Simulation summary

Compound  Space group  System  Theory  Remark  Result  experimental value
orthorhombic MnFeCo₂Ni₄  Pmm2, No. 25  -  GGA-PBEsol  -  net spin moment 1.3 μB per atom  -
zinc-blende InP  F-43m  -2.25% uniaxial strain along [110]  GFN1-xTB (tight binding)  without LO-TO splitting  ω_max(Γ) 339 cm⁻¹  InP (F-43m): highest zone-centre phonon 304 cm⁻¹ (at room temperature, by Raman scattering, on a single crystal)
trigonal CaAl₂Si₂  P3̄m1, No. 164  (0001) plane strained biaxially by +1%  GGA-PBEsol  -  volume per atom 21 Å^3/atom  unstrained CaAl2Si2 (P-3m1): volume 21.11 Å³/atom (diffraction)
monoclinic TaCr₅N₆  Cm, No. 8  NM calculation  r2SCAN meta-GGA  -  N(E) within ~0.4 eV of EF 0.676 states/eV per atom  -
NiGe  P63/mmc  -  SCAN  doubtful: it includes the strain energy of another functional's geometry  formation energy from the elements -0.3 eV/atom  -
cubic ScSn₃Si₄  Pm3̄m, No. 221  (001) plane strained biaxially by +1.5%  GGA-PBE  -  volume per atom 23 Å^3/atom  -
monoclinic ScSi₂NbTe₈  Cm, No. 8  -0.75% [010] uniaxial strain  GGA-PBEsol  -  volume per atom 27 Å^3/atom  -
hexagonal BiNbSi₂  P6₃mc, No. 186  -  r2SCAN+D3(BJ)  -  formation energy from the elements 0.7 eV/atom  -
Co3N  P6322  -  PET-OMat-S (machine-learned potential)  -  formation energy from the elements 0.1 eV/atom  -
rhombohedral ZrSiC₂  R3m, No. 160  -  PET-OMat-S (machine-learned potential)  -  volume per atom 14 Å^3/atom  -
hexagonal SnZnO₂  P6̄m2, No. 187  -  GGA-PBE  -  volume per atom 16 Å^3/atom  -
monoclinic Ta₂O₄Se  C2/m, No. 12  pressure: 6 GPa  DFT-LDA  -  N(E) within ~0.2 eV of EF 0.265 states/eV per atom  -